DFT results

[r²SCAN+D3] pseudobrookite MgTi2O5: volume per atom = 11.2 Å³/atom; vs measured: volume = 11.37 Å³/atom (diffraction)
[PBE] K2O2 (space group Cmce): volume per atom = 19.7 Å³/atom; vs measured: volume = 19.10 Å³/atom (diffraction)
[RPBE] CaI2 (space group P-3m1): volume per atom = 54.1 Å³/atom
[vdW-DF-cx] Ti2SnC MAX phase: volume per atom = 14.6 Å³/atom
[HSE06] Bi12SiO20 (space group I23): volume per atom = 15.9 Å³/atom; vs measured: volume = 15.63 Å³/atom (diffraction)
[vdW-DF2] rock-salt LaN (space group Fm-3m, no. 225): volume per atom = 19.8 Å³/atom; vs measured: volume = 18.62 Å³/atom (diffraction)
[MACE-MPA-0 (a learned potential that was trained on PBE), at its own relaxed structure and not DFT's] MoPt2-type VPt2: volume per atom = 14.7 Å³/atom; vs measured: volume = 14.39 Å³/atom (diffraction)
[PBE+D3] cubic BaTiO3 (space group Pm-3m): volume per atom = 12.7 Å³/atom; vs measured: volume = 12.86 Å³/atom (diffraction)
[r²SCAN-L] rock-salt CaS: volume per atom = 22.7 Å³/atom; vs measured: volume = 23.03 Å³/atom (diffraction)
[RPBE] cubic Cr3Ir (space group Pm-3n, no. 223): volume per atom = 13.1 Å³/atom; vs measured: volume = 12.85 Å³/atom (diffraction)
[PBE] Ta4AlC3 (space group P63/mmc): volume per atom = 12.9 Å³/atom; vs measured: volume = 12.64 Å³/atom (293 K, diffraction)
[BLYP] AlB2-type LuB2 (space group P6/mmm, no. 191): volume per atom = 11.5 Å³/atom; vs measured: volume = 11.26 Å³/atom (diffraction)
[PBE0] phenakite-type Li2MoO4: volume per atom = 13.6 Å³/atom; vs measured: volume = 13.49 Å³/atom (150 K, diffraction)
[r2SCAN] ZrSnS3 (space group Pnma): volume per atom = 25.0 Å³/atom; vs measured: volume = 23.63 Å³/atom (295 K, diffraction)
[AM05] β-NbPt3: volume per atom = 15.3 Å³/atom; vs measured: volume = 15.35 Å³/atom (diffraction)
[PBE] rock-salt CsF (space group Fm-3m): volume per atom = 28.6 Å³/atom; vs measured: volume = 27.11 Å³/atom (diffraction)
[rev-vdW-DF2] orthorhombic CsTmCdTe3 (space group Cmcm, no. 63): volume per atom = 36.2 Å³/atom; vs measured: volume = 36.54 Å³/atom (293 K, diffraction)
[r2SCAN] CrOCl (space group Pmmn): volume per atom = 16.6 Å³/atom
[vdW-DF3-opt2] hexagonal Lu5Si3 (space group P63/mcm, no. 193): volume per atom = 21.9 Å³/atom; vs measured: volume = 22.35 Å³/atom (diffraction)
[LDA] K2Te (space group Fm-3m): volume per atom = 41.5 Å³/atom; vs measured: volume = 46.50 Å³/atom (diffraction)
[AM05] CaV2O6 (space group C2/m) (remark: it relaxed far from the starting structure): volume per atom = 15.3 Å³/atom
[PBE] Cs4Ge(P2Se6)2 (space group Pca21) (remark: it relaxed far from the starting structure): volume per atom = 36.4 Å³/atom; vs measured: volume = 32.01 Å³/atom (293 K, diffraction)
[r2SCAN] NaCl-type CaSe: volume per atom = 26.1 Å³/atom
[revPBE] CaMn2O4 (space group Pbcm): volume per atom = 11.8 Å³/atom; vs measured: volume = 10.91 Å³/atom (300 K, diffraction)
[PBEsol] cubic UO2: volume per atom = 12.8 Å³/atom; vs measured: volume = 13.63 Å³/atom (diffraction)
[PBE+D3] NbBr5 (space group P-1): volume per atom = 30.9 Å³/atom; vs measured: volume = 30.28 Å³/atom (215 K, diffraction)
[r²SCAN+D3] HfB2O5 (space group P21/c): volume per atom = 8.4 Å³/atom
[HSE06] monoclinic Li(H2SeO3)(HSeO3) (space group Pc, no. 7): volume per atom = 11.5 Å³/atom; vs measured: volume = 10.77 Å³/atom (diffraction)
[r2SCAN] orthorhombic CsTbCdSe3 (space group Cmcm, no. 63): volume per atom = 32.2 Å³/atom; vs measured: volume = 31.23 Å³/atom (153 K, diffraction)
[LAK] orthorhombic ZrPt (space group Cmcm, no. 63): volume per atom = 19.8 Å³/atom; vs measured: ZrPt (Pm-3m): volume = 18.13 Å³/atom (diffraction)
[r²SCAN+D4] tetragonal Fe2Ge3 (space group P-4c2, no. 116): volume per atom = 13.8 Å³/atom
[r²SCAN, at 300 K with vibrations] scheelite LiGdF4: volume per atom = 12.6 Å³/atom